DFT results

With DFT (PBE), we obtain for neutral interstitial O in AuCrS2 in R-3m, rhombohedral (periodic cell with 28 atoms) a largest shift of a host atom of 0.487 Å.
With HSE06@PBE, we obtain for a freestanding sheet of 1T-HfSe2 in P-3m1, trigonal (3 monolayers) an ionization potential of 5.9 eV.
Calculations on a chalcopyrite MgSiN2(110) slab (8.1 Å thick film) with rev-vdW-DF2 yield an ionization potential of 5.6 eV.
With r2SCAN meta-GGA, we obtain for the (100) surface of TiCrO4 in Pmn21 (5.8 Å film) an ionization potential of 6.1 eV.
With r2SCAN meta-GGA, we obtain for the (001) surface of Cr in Im-3m (4.2 Å film) (remark: doubtful: it includes the strain energy of another functional's geometry) a surface energy of 2.3 J/m². Measurements on Cr (bcc, Im-3m) find a mean surface energy of 2.2 J/m².
With HSE06 hybrid DFT, we obtain for the (111) surface of pyrite-type MgTe2 in Pa-3 (12.3 Å film) an electron affinity of 4.7 eV.
With PET-MAD-S 1.6 (machine-learned potential), we obtain for Si8C7Ge in Pm, monoclinic a shear modulus (Hill average) of 152.0 GPa and a Young's modulus (Hill average) of 360.6 GPa.
With HSEsol, we obtain for neutral Sb on the Te site (site 2 of 2) in a sheet of Sb3GaSe4Te2 (periodic cell with 20 atoms) (remark: doubtful: the run may have ended in a false, metastable or unconverged electronic or spin state) a work function of 5.1 eV.
With r2SCAN meta-GGA, we obtain for the (100) surface of YNiSi3 in Cmmm (5.8 Å film) a density of states within about 0.2 eV of the Fermi level of 0.404 states/eV per atom.
Calculations on an In3P2As(11-20) slab in P3m1, trigonal (6.2 Å thick film) with DFT (PBEsol) yield an ionization potential of 5.1 eV.
Calculations on a neutral vacancy on the Al sublattice in ordered Ga0.5Al0.5As in P2/m, monoclinic (32-atom cell, chemical potentials of the pure elements) with SevenNet-0 (machine-learned potential) yield a defect formation energy of 1.3 eV.
With r²SCAN+D3(BJ), we obtain for a neutral vacancy on the O sublattice (site 1 of 2) in Hg2SO4 in P2/c, monoclinic (28-atom cell, chemical potentials of the pure elements) a defect formation energy of 2.6 eV.
With PET-OMAD-S+D3(BJ) (machine-learned potential), we obtain for Na4InVO6 in Cm, monoclinic a bulk modulus of 50 GPa.
Calculations on the (110) face of sphalerite (ZnS) (13.3 Å thick film) with DFT (PBEsol) yield a mean distance to the nearest neighbour of 2.287 Å, a distance between the film's outermost nuclei of 11.66 Å and a shortest distance between two atoms of 2.245 Å.
With r2SCAN meta-GGA, we obtain for LaRh3B2 in P6/mmm, hexagonal a lattice constant a of 5.477 Å, a lattice constant c of 3.151 Å, a density of 9.520 g/cm³, a mean distance to the nearest neighbour of 2.385 Å and a mean distance from La to its 20 nearest neighbours of 3.159 Å. Experiment gives it a = 5.484, c = 3.139 Å (hexagonal kagome-layered structure, powder X-ray diffraction refinement).
With DFT (PBEsol), we obtain for a sheet of Pb4SSe2Te (remark: doubtful) an electron affinity of 3.3 eV.
With Tersoff (force field), we obtain for 2H-Si a volume of 20 Å³ per atom. Measurements on Si (Fd-3m) find a volume of 20.02 Å³/atom (diffraction).
Calculations on a Pb2SnS2Se(11-20) slab in P3m1, trigonal (6.4 Å thick film) with DFT-LDA yield an ionization potential of 4.7 eV.
Calculations on A15 Nb3Ir with DFT (PBEsol) yield a density of states within about 0.4 eV of the Fermi level of 0.761 states/eV per atom.
Calculations on Sb at the Si position (next to 3 Si and 1 Sn) in ordered Sn0.25Si0.75 in R3m, rhombohedral (site fraction 1/21) with MACE-MPA-0 (machine-learned potential) yield a substitution energy of 0.2 eV.
Calculations on a TiAu2(110) slab in I4/mmm, tetragonal (9.7 Å thick film) with DFT-LDA yield a density of states within about 0.2 eV of the Fermi level of 0.782 states/eV per atom and a largest spin moment on one atom of 0.002 μB.
Calculations on SrHfBi4Sb2 in P-4m2, tetragonal with PET-OMat-S (machine-learned potential) yield an energy of formation of -0.1 eV per atom.
With DFT (PBEsol), we obtain for the (101) surface of HfO2 in P42/nmc (8.8 Å film) an electron affinity of 2.5 eV. In the lab, HfO2 (phase not stated) shows an electron affinity of 2.7 eV.
With r2SCAN meta-GGA, we obtain for a D019 Mg0.75Cd0.25(0001) slab (10.1 Å thick film) (remark: doubtful) a density of states at the Fermi level of 0.269 states/eV per atom.
Calculations on the (100) surface of FeCo2Pd2 in C2/m (10.9 Å film) with DFT-LDA yield a density of states within about 0.2 eV of the Fermi level of 1.087 states/eV per atom, a spin polarisation near the Fermi level of -71.26 % and a largest spin moment on one atom of 2.893 μB.
With DFT (PBE), we obtain for ilmenite-type NaNbO3 a shear modulus (Hill average) of 37.84 GPa, a Young's modulus (Hill average) of 97.49 GPa, an elastic constant C11 of 191.4 GPa, an elastic constant C12 of 91.37 GPa, an elastic constant C13 of 26.49 GPa and an elastic constant C33 of 92.89 GPa.
With DFT-LDA, we obtain for a TaPbS2(11-20) slab in P63/mmc, hexagonal (4.9 Å thick film) (remark: doubtful) a density of states within about 0.2 eV of the Fermi level of 0.418 states/eV per atom.
With LAK, we obtain for neutral interstitial H in HfWCN in P3m1, trigonal (periodic cell with 36 atoms) a density of states within about 0.4 eV of the Fermi level of 0.324 states/eV per atom.
Calculations on a ZrGeO4(100) slab in I-4m2, tetragonal (5.8 Å thick film) with DFT (PBE) yield a surface energy of 0.7 J/m².
With DFT (PBE), we obtain for Cu2Sb-type MnAlGe in P4/nmm, tetragonal a density of states within about 0.2 eV of the Fermi level of 0.504 states/eV per atom, a spin polarisation near the Fermi level of -39.92 % and a largest spin moment on one atom of 1.793 μB. Experiment gives it an ordered moment of 1.4 μB (powder, for Mn, neutron diffraction).
Calculations on a SnGeSi(010) slab in Cm, monoclinic (slab thickness 4.2 Å, H-passivated) with HSE06 hybrid DFT yield an ionization potential of 5.4 eV.
Calculations on a Pb3S2Se(100) slab in C2/m, monoclinic (6.4 Å thick film) with PET-MAD-S 1.6 (machine-learned potential) yield a surface energy of 0.5 J/m².